{"formula": "ordered Ga₁.₅Al₀.₅O₃", "sg": "R3", "case": "+3.6% uniaxial strain along [11-20]", "xc": "revPBE", "calculated smallest direct gap [eV]": 3.278, "measured": "Ga1.5Al0.5O3 (alloy, monoclinic beta, C2/m): band gap = 5.15 eV (film, XPS energy loss onset)"}
{"formula": "wurtzite BN", "case": "+3% biaxial strain in the (0001) plane", "xc": "GW (G₀W₀@PBE)", "calculated smallest direct gap [eV]": 9.620, "measured": "BN (hexagonal (layered), P63/mmc): smallest direct gap = 6.42 eV (film, 300 K, photocurrent excitation spectroscopy)"}
{"formula": "NaNbO3", "sg": "Pm-3m", "xc": "DFT-LDA", "calculated smallest direct gap [eV]": 2.417, "measured": "NaNbO3 (Pbcm): smallest direct gap = 4.45 eV (295 K, spectroscopic ellipsometry)"}
{"formula": "ScInO₃", "sg": "R32", "case": "-3% biaxial strain in the (0001) plane", "xc": "RPBE", "calculated smallest direct gap [eV]": 3.025}
{"formula": "Bi₂O₂Se", "sg": "I4/mmm", "case": "-0.8% biaxial strain in the (110) plane", "xc": "RPBE", "calculated smallest direct gap [eV]": 1.138}
{"formula": "Sc₂ZnGeO₆", "sg": "P6̄m2", "xc": "rSCAN", "calculated smallest direct gap [eV]": 0.340}
{"formula": "Föppl-structure LiO", "case": "+1% uniaxial strain along [11-20], other dimensions held", "xc": "r²SCAN", "calculated smallest direct gap [eV]": 2.721, "measured": "unstrained LiO (P63/mmc): optical gap = 3.0 eV (powder, 295 K, UV/Vis diffuse reflectance)"}
{"formula": "InTe", "case": "sheet, on the lattice of InSe", "xc": "HSE06@PBE", "calculated smallest direct gap [eV]": 2.527}
{"formula": "ordered Sn₀.₅Ge₀.₅O₂", "sg": "Cmmm", "case": "+1% uniaxial strain along [100]", "xc": "AM05", "calculated smallest direct gap [eV]": 0.267}
{"formula": "Ge2SSe", "case": "sheet, +2% biaxial strain in its plane", "xc": "HSEsol", "calculated smallest direct gap [eV]": 1.653}
{"formula": "anatase-type ZrO₂", "xc": "GGA-PBE", "calculated smallest direct gap [eV]": 4.122, "measured": "ZrO2 (monoclinic, P21/c): smallest direct gap = 5.3 eV (electron energy loss spectroscopy)"}
{"formula": "LiSbS₂", "sg": "R3̄m", "xc": "GGA-PBEsol", "calculated smallest direct gap [eV]": 0.888}
{"formula": "InI", "case": "two-dimensional crystal", "xc": "HSE06@PBE", "calculated smallest direct gap [eV]": 2.723}
{"formula": "GaBP₂", "sg": "P3m1", "case": "+1% biaxial strain in the (0001) plane", "xc": "GW (G₀W₀@PBEsol)", "calculated smallest direct gap [eV]": 1.639}
{"formula": "SrCaAsI", "sg": "Pmm2", "xc": "GW (G₀W₀@PBE)", "calculated smallest direct gap [eV]": 2.001}
{"formula": "ordered Ga₀.₅Al₀.₅P₀.₇₅As₀.₂₅", "sg": "Amm2", "case": "+2.4% uniaxial strain along [010], other dimensions held", "xc": "HSE06@PBE", "calculated smallest direct gap [eV]": 2.087}